DFT results

[DFT-PBE] tetragonal LuIrIn₅ (space group P4/mmm): net magnetic moment μ = 0.0 Bohr magnetons per atom
[r²SCAN+rVV10] TlFeSbBr6 (space group P-1) (remark: the magnetic order is undecided): net magnetic moment μ = 0.4 Bohr magnetons per atom
[r²SCAN+rVV10] rhombohedral BeZr₆I₁₂ (space group R3̄): net magnetic moment μ = 0.0 Bohr magnetons per atom
[r²SCANh] Ca2(SeO3)(SeO4) (space group P-1): net magnetic moment μ = 0.0 Bohr magnetons per atom
[r²SCAN+U] Na4Mn3Si2O9 (space group P-62m): net magnetic moment μ = 0.0 Bohr magnetons per atom
[r²SCANh] cubic CsLiMoO₄ (space group F4̄3m): net magnetic moment μ = 0.0 Bohr magnetons per atom
[r²SCAN+rVV10] tetragonal KLi₂VS₄ (space group I4̄2m): net magnetic moment μ = 0.0 Bohr magnetons per atom
[DFT (r2SCAN)] Na3Ca3AlP4 (space group P63mc): net magnetic moment μ = 0.0 Bohr magnetons per atom
[r²SCAN+rVV10] Rb2Au3As2 (space group P-3m1): net magnetic moment μ = 0.0 Bohr magnetons per atom
[r²SCAN+rVV10] Rb2AgScCl6 (space group Fm-3m): net magnetic moment μ = 0.0 Bohr magnetons per atom
[DFT (r2SCAN)] tetragonal ThCoSi₃ (space group I4mm): net magnetic moment μ = 0.0 Bohr magnetons per atom
[r²SCAN+rVV10] trigonal TmCrTeO₆ (space group P3̄1c) (remark: 4f moments left out): net magnetic moment μ = 0.0 Bohr magnetons per atom
[DFT (r2SCAN)] triclinic TaReO₂(PO₄)₂ (space group P1̄): net magnetic moment μ = 0.0 Bohr magnetons per atom
[DFT (r2SCAN)] hexagonal LaMn₃Ni₂ (space group P6/mmm): net magnetic moment μ = 0.6 Bohr magnetons per atom
[r²SCAN+D4] monoclinic Ge₂P₂S₆ (space group P2₁/c): net magnetic moment μ = 0.0 Bohr magnetons per atom
[DFT-PBE] tetragonal CrSeF (space group I4/m): net magnetic moment μ = 1.0 Bohr magnetons per atom
[DFT (r2SCAN)] hexagonal SrMn₄Sb₅ (space group P6̄m2) (remark: the magnetic order is undecided): net magnetic moment μ = 1.5 Bohr magnetons per atom
[DFT-PBE] USbSe (space group P4/nmm): net magnetic moment μ = 0.9 Bohr magnetons per atom; vs lab value: saturation moment per atom 0.56 μB (5 K, spontaneous moment from easy-axis magnetisation)
[r²SCAN+rVV10] orthorhombic K₂CoO₃ (space group Cmcm): net magnetic moment μ = 0.0 Bohr magnetons per atom
[DFT-PBE] Rb2HfS3 (space group Cmc21): net magnetic moment μ = 0.0 Bohr magnetons per atom
[r²SCAN+rVV10] trigonal GaTeI (space group P3m1): net magnetic moment μ = 0.0 Bohr magnetons per atom
[DFT (r2SCAN)] tetragonal KNa₂ZnH₅ (space group I4/mcm): net magnetic moment μ = 0.0 Bohr magnetons per atom
[DFT-PBEsol] tetragonal ZrCo₄P₂ (space group P4₂/mnm) (remark: the magnetic order is undecided): net magnetic moment μ = 0.1 Bohr magnetons per atom
[r²SCAN+D4] triclinic CP₂O₃NF₃ (space group P1): net magnetic moment μ = 0.0 Bohr magnetons per atom
[r²SCAN+D4] orthorhombic CuF₂ (space group Pbca): net magnetic moment μ = 0.0 Bohr magnetons per atom
[r²SCAN+U] MnFe2O3 (space group P-4m2): net magnetic moment μ = 0.0 Bohr magnetons per atom
[DFT (r2SCAN)] cubic Li₃Rh (space group Fm3̄m): net magnetic moment μ = 0.0 Bohr magnetons per atom
[DFT (r2SCAN)] HfMnPd2 (space group I4/mmm): net magnetic moment μ = 0.0 Bohr magnetons per atom
[DFT-PBE] rhombohedral NaGdO₂ (space group R3̄m): net magnetic moment μ = 0.0 Bohr magnetons per atom
[r²SCAN+rVV10] cubic ThSe₂ (space group Fm3̄m): net magnetic moment μ = 0.0 Bohr magnetons per atom
[DFT (r2SCAN)] La2ScAl3 (space group P63/mmc): net magnetic moment μ = 0.0 Bohr magnetons per atom
[r²SCAN+U] rhombohedral CrSb₃O₆ (space group R3m): net magnetic moment μ = 0.0 Bohr magnetons per atom